{"compound": "MoZrTiN3", "space_group": "I4mm", "system": "on the lattice of HfZrTiN3", "method": "SCAN", "calculated bandgap energy [eV]": 0.00}
{"compound": "rhombohedral GeTe", "system": "-3% uniaxial strain along [1-100], other dimensions held", "method": "PBEsol0", "calculated bandgap energy [eV]": 0.92, "experiment": "unstrained GeTe (distorted rock salt, R3m): band gap = 0.6 eV"}
{"compound": "β-SiC", "system": "at 20 GPa", "method": "PW91", "calculated bandgap energy [eV]": 1.51, "experiment": "SiC (cubic 3C zincblende, F-43m) at ambient pressure: band gap = 2.4 eV"}
{"compound": "zinc-blende AlP", "space_group": "F-43m", "method": "GLLB-SC", "calculated bandgap energy [eV]": 2.77, "experiment": "band gap = 2.45 eV (300 K, indirect)"}
{"compound": "ZnSe", "system": "-1.6% uniaxial strain along [001]", "method": "LDA", "calculated bandgap energy [eV]": 1.07, "experiment": "unstrained ZnSe (F-43m): band gap = 2.7 eV (bulk)"}
{"compound": "MgZnO2", "space_group": "P-6m2", "system": "-3% biaxial strain in the (0001) plane, other dimensions held", "method": "HSE06@PBE", "calculated bandgap energy [eV]": 3.35, "experiment": "Mg0.5Zn0.5O (alloy): band gap = 4.5 eV (film)"}
{"compound": "ordered AlP0.25As0.75", "space_group": "I-42m", "method": "HSE06@PBE", "calculated bandgap energy [eV]": 2.01}
{"compound": "Mg2SiO4", "space_group": "Fd-3m", "system": "+1.6% uniaxial strain along [001]", "method": "WC", "calculated bandgap energy [eV]": 4.73, "experiment": "unstrained Mg2SiO4 (forsterite, Pnma): band gap = 7.8 eV"}
{"compound": "wurtzite BP", "method": "vdW-DF-cx", "calculated bandgap energy [eV]": 1.09, "experiment": "BP (zinc blende, F-43m): band gap = 2.0 eV"}
{"compound": "CdTe", "method": "PBEsol0", "calculated bandgap energy [eV]": 2.00, "experiment": "band gap = 1.5 eV (bulk)"}
{"compound": "NaCu2", "space_group": "P6/mmm", "method": "GGA-PBEsol", "calculated bandgap energy [eV]": 0.00}
{"compound": "AlBN2", "space_group": "P-4m2", "method": "TPSS", "calculated bandgap energy [eV]": 2.68}
{"compound": "marcasite-type RuAs2", "space_group": "Pnnm", "system": "-2.25% biaxial strain in the (100) plane", "method": "HSE06@PBE", "calculated bandgap energy [eV]": 0.69, "experiment": "unstrained RuAs2 (Pnnm): optical gap = 0.8 eV (300 K, direct, approximate)"}
{"compound": "antifluorite Rb2S", "method": "PBE0@PBE", "calculated bandgap energy [eV]": 3.73}
{"compound": "NiCuIn", "space_group": "I4mm", "method": "BLYP", "calculated bandgap energy [eV]": 0.00}
{"compound": "Heusler LiPd2Ge", "space_group": "Fm-3m", "system": "-3% uniaxial strain along [001]", "method": "GGA-PBEsol", "calculated bandgap energy [eV]": 0.00, "experiment": "unstrained LiPd2Ge (Fm-3m): band gap = 0 eV (a metal, no gap)"}